Task: estimate the PBEsol result for iridarsenite (IrAs2) in P21/c.
Answer: volume 17 A^3/atom
Experimentally, IrAs2 (P21/c) has a volume of 17.34 Å³/atom (diffraction).